- NiGe2 (Cmce), -1% biaxial strain in the (001) plane: rVV10 calculated E_gap 0.00 eV
- FeB-type YPt: DFT-PBE (remark: doubtful: it includes the strain energy of another functional's geometry) E_f -1.23 eV per atom; vs lab value: formation enthalpy = -208 kJ/mol (powder, direct synthesis calorimetry at 1473 K)
- AlB3P4 (No. 44): r²SCAN+D3(BJ) atomic volume 18.0 Å^3/atom
- Mn-Fe-Pt-Ni compound MnFePtNi9 (No. 156): PET-OMat-S (machine-learned potential) (remark: without LO-TO splitting) ω_max(Γ) 280 cm⁻¹
- Fe2Ni5 (C2/m): DFT-PBEsol atomic volume 10.6 Å^3/atom
- Mg-La-Ni compound MgLa2Ni9 (No. 160): DFT-PBE atomic volume 14.5 Å^3/atom
- tetragonal Mo2N, under biaxial strain of +2% in the (110) plane, other dimensions fixed: DFT-PBE mean nearest-neighbor separation 2.112 Å, shortest center-to-vertex distance in the Mo coordination polyhedron 2.112 Å, longest center-to-vertex distance in the Mo coordination polyhedron 2.149 Å
- ordered CaSn0.5Ge0.5F4 (No. 99), same cell size and shape as Sr2SnGeF8: r²SCAN+rVV10 CBM effective mass 0.82 m₀
- wurtzite AlN (P63mc), -1.5% biaxial strain in the (0001) plane: MEAM (force field) (remark: without LO-TO splitting) ω_max(Γ) 833 cm⁻¹; vs lab value: AlN (F-43m): highest zone-centre phonon = 646 cm⁻¹ (film, infrared spectroscopic ellipsometry)
- ordered TaAs0.5P0.5 (No. 44), biaxially strained by +0.5% in the (001) plane: DFT-PBE longest center-to-vertex distance in the P coordination polyhedron 2.575 Å, lattice strain Δd/d_0 of the (001) planes -0.474 %
- ZrO2 (Pca21), -2.4% biaxial strain in the (100) plane: rigid-ion Morse (force field) atomic volume 11.1 Å^3/atom; vs lab value: unstrained ZrO2 (Pca21): volume = 11.28 Å³/atom (diffraction)
- PtWSe2Te2 (Pm): rev-vdW-DF2 E_f -0.16 eV per atom
- hafnium molybdenum nitride (HfMo2N3) (No. 12), under uniaxial strain of +1.6% in the [010] direction: DFT-PBE atomic volume 10.8 Å^3/atom
- Al4PAs3 (Cm), -2.25% biaxial strain in the (001) plane: PBE0@PBE calculated E_gap 2.82 eV
- orthorhombic CrVO4 (Cmcm), -1.5% uniaxial strain along [001]: DFT-PBE largest local spin magnetic moment μ_spin 2.297 μ_B, energy difference ΔE with respect to the unstrained lattice 1.279 meV atom⁻¹, uniaxial stress σ (positive in tension) -2.172 GPa; vs lab value: unstrained CrVO4 (Cmcm): ordered moment = 2.1 μB (for Cr, 4.2 K)
- rock-salt TiN (Fm-3m): BLYP atomic volume 9.9 Å^3/atom; vs lab value: volume = 9.49 Å³/atom (diffraction)